C16H22N2O20P4Zn3 (P-1): theory against experiment

Volume
- calculated, r²SCAN+rVV10: 9.64 Å³/atom
- expt.: 10.04 Å³/atom (295 K, diffraction)